First-principles data

Compound; Symmetry; System; Method; Mean atomic volume [Å³ per atom]; experiment
hexagonal FeTaS4; P-6m2, no. 187; at 0.5 GPa; rev-vdW-DF2; 18; -
wurtzite GaP; P63mc; -; PBE+D3(BJ); 20; GaP (F-43m): volume = 20.24 Å³/atom (diffraction)